{"formula": "molybdenum ditelluride (MoTe2)", "sg": "#190", "experimental value": "MoTe2 (P21/m): formation enthalpy -84 kJ/mol, or -0.2902 eV/atom (powder, 298.15 K, quoted from O'Hare and Hope)", "xc": "r2SCAN meta-GGA", "ΔEf [eV/atom]": -0.29}
{"formula": "bismuth telluride BiTe2", "sg": "#164", "case": "(12-31) face", "xc": "rev-vdW-DF2", "remark": "perhaps lowered by a distortion", "γ_surf [J m-2]": 0.36}
{"formula": "AgPbBiO2Te", "sg": "#129", "xc": "r²SCAN+rVV10", "bulk modulus [GPa]": 52}
{"formula": "Tl2TiO5", "sg": "C2/c", "xc": "HSE06 hybrid DFT", "calculated band gap [eV]": 2.32}
{"formula": "niobium(V) oxide (Nb2O5)", "sg": "#62", "case": "compare: structure", "xc": "PBEsol against the same structure relaxed again", "PBEsol total energy minus that of the lower structure in the attempt's report [meV per atom]": 32}
{"formula": "Ti3VC3N", "sg": "#221", "xc": "r2SCAN meta-GGA", "mass per unit volume [g/cm3]": 5.28, "formation energy with respect to competing phases [meV per atom]": 25, "cohesive energy (E_coh) [eV/atom]": 6.93, "D(EF) [per eV per atom]": 0.35}
{"formula": "manganese iron oxide Mn2Fe3O2", "sg": "#139", "xc": "r2SCAN meta-GGA", "largest atomic magnetic moment [μ_B]": 3.94, "magnetization [T]": 2.55, "magnitude of the spin polarisation P at the Fermi energy [%]": 33, "FM stabilisation energy against the most favourable competing order [meV per magnetic atom]": 9}
{"formula": "rubidium aluminate (RbAlO2)", "sg": "#227", "case": "(110) face", "xc": "r2SCAN meta-GGA", "γ_surf [J m-2]": 1.15}
{"formula": "lanthanum hafnium niobium nitride LaHf2NbN4", "sg": "#166", "xc": "DFT (PBEsol)", "net spin moment [Bohr magnetons per atom]": 0.00}
{"formula": "PuO2(SO4)", "sg": "P21/c", "xc": "r²SCAN+rVV10", "remark": "the magnetic order is undecided", "largest atomic magnetic moment [μ_B]": 1.62, "magnetization [T]": 0.20, "FM stabilisation energy against the most favourable competing order [meV per magnetic atom]": 0.0}
{"formula": "(110)-oriented intermetallic RhCuAl2 surface", "sg": "#67", "xc": "r²SCAN+rVV10", "work function [eV]": 4.84}
{"formula": "iron boride Fe7B2", "sg": "#65", "xc": "r2SCAN meta-GGA", "net spin moment [Bohr magnetons per atom]": 1.93}
{"formula": "NbPdTe5", "sg": "Cmcm", "case": "neutral Te vacancy", "xc": "r²SCAN+rVV10", "vacancy-induced change in total magnetic moment [μ_B]": 0.00}
{"formula": "Al2Si2O7", "sg": "P-31m", "experimental value": "Al2Si2O7 (metakaolinite): formation enthalpy -3341 kJ/mol (298 K)", "xc": "r2SCAN meta-GGA", "ΔEf [eV/atom]": -3.13}
{"formula": "Be2Ge2As3P", "sg": "C2", "case": "(11-1) surface", "xc": "r2SCAN meta-GGA", "γ_surf [J m-2]": 0.96}
{"formula": "intermetallic RuIr2Zn9", "sg": "#164", "xc": "r2SCAN meta-GGA", "atomic volume [A^3/atom]": 13.6}
{"formula": "La2UO6", "sg": "P212121", "xc": "HSE06 hybrid DFT", "calculated minimum direct band gap [eV]": 4.08}
{"formula": "lanthanum terbium gold arsenide La2TbAu2As4", "sg": "#8", "case": "(001) face", "xc": "r2SCAN meta-GGA", "γ_surf [J m-2]": 0.27}
{"formula": "Na3C7H2", "sg": "P321", "xc": "r²SCAN+rVV10", "ΔEf [eV/atom]": -0.05}
{"formula": "intermetallic NbIn4", "sg": "#229", "xc": "r2SCAN meta-GGA", "mass per unit volume [g/cm3]": 6.60, "formation energy with respect to competing phases [meV per atom]": 85, "cohesive energy (E_coh) [eV/atom]": 3.22, "D(EF) [per eV per atom]": 0.36}
{"formula": "Mn2Pd7I", "sg": "I4/mmm", "case": "(001) surface", "xc": "r2SCAN meta-GGA", "γ_surf [J m-2]": 0.06}
{"formula": "calcium gallium niobium oxide Ca2GaNbO6", "sg": "#14", "xc": "r2SCAN meta-GGA", "ΔEf [eV/atom]": -2.97}
{"formula": "yttrium gallium telluride Y5GaTe4", "sg": "#15", "case": "(10-1) face", "xc": "RPBE", "ΔE_N (RPBE) [eV]": -0.87}
{"formula": "bismuth rhodium sulfide BiRhS", "sg": "#198", "case": "(100) face", "xc": "r2SCAN meta-GGA", "γ_surf [J m-2]": 0.87}